HSE06 gives rhombohedral Mo1 Se1 Te1 in R3m, #160 ((0001) plane strained biaxially by +3%, remaining dimensions unchanged) a calculated VBM–CBM gap of 0.9 eV.
LDA predicts that NiAs-type NbS in P63/mmc (started as NiAs type) has a calculated VBM–CBM gap of 0.0 eV.
HSE06 gives monoclinic Au2 Br4 Cs1 Rb5 in C2/m, #12 a calculated VBM–CBM gap of 3.8 eV.
HISS gives monoclinic Mo3 S4 Se1 Te1 in Cm, #8 (at 6 GPa) a calculated VBM–CBM gap of 1.1 eV.
revM06 predicts that orthorhombic S2 Sc2 Se1 in Immm, #71 has a calculated VBM–CBM gap of 3.7 eV.
DD-RSH-CAM predicts that orthorhombic Al1 Ga3 O10 Sr4 in Fmm2, #42 (in the unit cell of Ca4AlGa3O10) has a calculated VBM–CBM gap of 6.2 eV.
HSE06 gives tetragonal Br5 Cl1 Cs2 Li4 in I-42m, #121 (at 1.5 GPa) a calculated VBM–CBM gap of 6.1 eV.
HSE06 gives rhombohedral Cr1 F6 Sb1 in R-3, #148 a calculated VBM–CBM gap of 4.3 eV.
ωB97X predicts that monoclinic Ba3 Hf2 Se8 Sr1 in C2, #5 has a calculated VBM–CBM gap of 7.9 eV.
WC gives tetragonal Al8 Co1 Cr2 Fe1 in I4/mmm, #139 (remark: not the ground state) a calculated VBM–CBM gap of 0.0 eV.
LDA predicts that BaSn2N2 in R-3m has a calculated VBM–CBM gap of 0.0 eV.
LDA gives rhombohedral Sr2NF (strontium nitride fluoride) in R-3m, #166 (in the unit cell of Ba2NF) a calculated VBM–CBM gap of 1.0 eV.
LDA gives tetragonal Ag1 F1 Pb1 Te1 in P4/nmm, #129 (at 3 GPa) a calculated VBM–CBM gap of 0.8 eV.
LDA gives cubic Ag1 Al1 Ge1 in F-43m, #216 a calculated VBM–CBM gap of 0.0 eV.
HSE06 predicts that monoclinic Bi3 La3 Se2 Te1 Y3 in Cm, #8 has a calculated VBM–CBM gap of 0.0 eV.
LDA gives Sr3Lu2O5Te in P4/mmm a calculated VBM–CBM gap of 2.2 eV.
HSE12s predicts that monoclinic Hf1 Mo1 Ta1 W1 in Pm, #6 (in the unit cell of TiTaWMo) has a calculated VBM–CBM gap of 0.0 eV.
HSE06 predicts that tetragonal Hf1 O8 Si2 Zr1 in I-4m2, #119 has a calculated VBM–CBM gap of 6.5 eV.
r2SCAN gives orthorhombic Al1 Hf1 Si1 in Fdd2, #43 a calculated VBM–CBM gap of 0.0 eV.
HSE12s gives rhombohedral Al3 Sr2 Zn1 in R-3m, #166 a calculated VBM–CBM gap of 0.0 eV.
HSE06 predicts that TaIrRuAl in R3m has a calculated VBM–CBM gap of 0.0 eV.
In experiments on LiTaO3 (R3c), the band gap is 4.8 eV (powder, UV-vis diffuse reflectance). DD-r²SCANH gives ferroelectric lithium tantalate in R3c, #161 a calculated VBM–CBM gap of 6.0 eV.
HSE06 predicts that GeZr2S3Se3 in P3m1 (-0.75% biaxial strain in the (10-10) plane) has a calculated VBM–CBM gap of 0.5 eV.
PBEsol gives Cs2TeO4 in I4/mmm (on the lattice of Rb2TeO4) a calculated VBM–CBM gap of 1.2 eV.
PBEsol gives CaGeP2 in I-42d a calculated VBM–CBM gap of 0.6 eV.
vdW-DF-cx predicts that orthorhombic As1 P1 Rh3 in I212121, #24 has a calculated VBM–CBM gap of 0.0 eV.
HSE06+D3(BJ) predicts that monoclinic Hf1 Pt1 S3 Se1 in Cm, #8 has a calculated VBM–CBM gap of 0.8 eV.
HSE06 predicts that cubic Ag2 In1 Sr1 in F-43m, #216 has a calculated VBM–CBM gap of 0.0 eV.
PBEsol+DMFT predicts that TaW2MoAs4 in Pmm2 (on the lattice of TaW2MoP4) has a calculated VBM–CBM gap of 0.0 eV.
TPSSh predicts that orthorhombic Pb2 S3 Zn1 in Cmcm, #63 has a calculated VBM–CBM gap of 1.2 eV.
HISS gives monoclinic Cd3 S1 Te4 Zn2 in Cm, #8 (-1.2% (010) biaxial strain) a calculated VBM–CBM gap of 2.1 eV.
HISS predicts that rhombohedral Cd3 Ge1 I8 in R-3m, #166 (+0.5% (0001) biaxial strain) has a calculated VBM–CBM gap of 2.8 eV.